We ran vdW-DF-cx on tetragonal Ba6Na4Rb2Sr3Te12 (P4/mmm) and found that its computed band gap is 1.51 eV.
When Ba2P7Br (P21/m) is calculated with HSE06, the computed band gap is 2.30 eV.
When cubic CoGa2Rh (Fm-3m) (without spin polarization) is calculated with r²SCAN, the computed band gap is 0.00 eV.
We ran DD-r2SCANH on hexagonal AlBeNd3S4Se3 (P6_3mc) (remark: 4f levels left out) and found that its computed band gap is 3.71 eV.
When tetragonal AcAsCdSe (I-4m2) is calculated with r2SCAN+rVV10, the computed band gap is 0.34 eV.
When Y2TeO6 (P212121) is calculated with HSE06, the computed band gap is 5.26 eV.
We ran HSE06 on monoclinic O10S2Sr6Zr3 (P2_1/c) and found that its computed band gap is 3.90 eV.
When Bi8Al2CrSi9O36 (Pm) is calculated with HSE06, the computed band gap is 2.84 eV.
When monoclinic CaSc2Se4 (P2/m) is calculated with r2SCAN+rVV10, the computed band gap is 1.01 eV.
We ran HSE06 on rhombohedral CdCl2 (R-3m) and found that its computed band gap is 4.92 eV. In experiments on CdCl2 (R-3m), the band gap is 6.4 eV (single crystal, near-normal-incidence reflectance).
We ran HSE06 on hexagonal BeH2SiSr2 (P6_3/mmc) and found that its computed band gap is 0.00 eV.
When rhombohedral Cl2Pt2Sb2Sr3 (R-3m) is calculated with r2SCAN+rVV10, the computed band gap is 0.00 eV.
We ran HSE06 on triclinic Bi10Ge4O23 (P1) and found that its computed band gap is 3.30 eV.
We ran HSE06 on trigonal CuLiMgSe2 (P3m1) and found that its computed band gap is 2.12 eV.
When hexagonal ordered In0.75Ga0.25N (P6_3mc) is calculated with HSE06+D3, the computed band gap is 1.25 eV.
We ran r2SCANh on SrPt3O6 (Cmmm) and found that its computed band gap is 0.78 eV.